crystal, space group, case, theory, remark, mean atomic volume [Å3/atom], experiment
rhombohedral La2MnNiO6, R-3, -, PET-OMat-S (machine-learned potential), -, 12, -
GaIn4La6Zn, I4/mmm, -, r²SCAN, -, 30, -
Sn2PbSi, R3m, -, GGA-PBEsol, -, 32, -
YTaN2O, Ima2, -, SG4, -, 12, -
HgGa4Bi4Se, R3m, -, r²SCAN, -, 32, -
Br4F4Pb3Sn, Cm, -0.8% strain applied along the [010] axis, rVV10, -, 27, -
Bi2O7Si2, C2/m, under an applied pressure of 6 GPa, mBEEF, -, 13, -
Ag2SSnTe2, P3m1, -, optB88-vdW, -, 25, -
SrSiO3, Pm-3m, -1.6% uniaxial strain along [110], r²SCAN, -, 10, "unstrained SrSiO3 (C2/c): volume = 14.87 Å³/atom (293 K, diffraction)"
CuGeSb, P213, -, PET-OMAD-S (machine-learned potential), -, 19, -
Co2Cu2In2TiZr, P-4m2, (110)-plane biaxial strain: -1.6%, HSE12s+SOC, -, 15, -
AgAl2Zr2, P4/mbm, -, EAM (force field), doubtful: it relaxed to a cell whose proportions differ from the given one's by over 8%, 20, -
Cd7S2Se3Te2, R3m, -, Stillinger-Weber (force field), -, 28, -
InS, Pnnm, -, r²SCAN, -, 25, volume = 23.29 Å³/atom (diffraction)
AuInPd, C2/m, -, r²SCAN, -, 18, -
GaSb3Se4Te2, R3m, +0.8% biaxial strain in the (0001) plane, rVV10, -, 29, -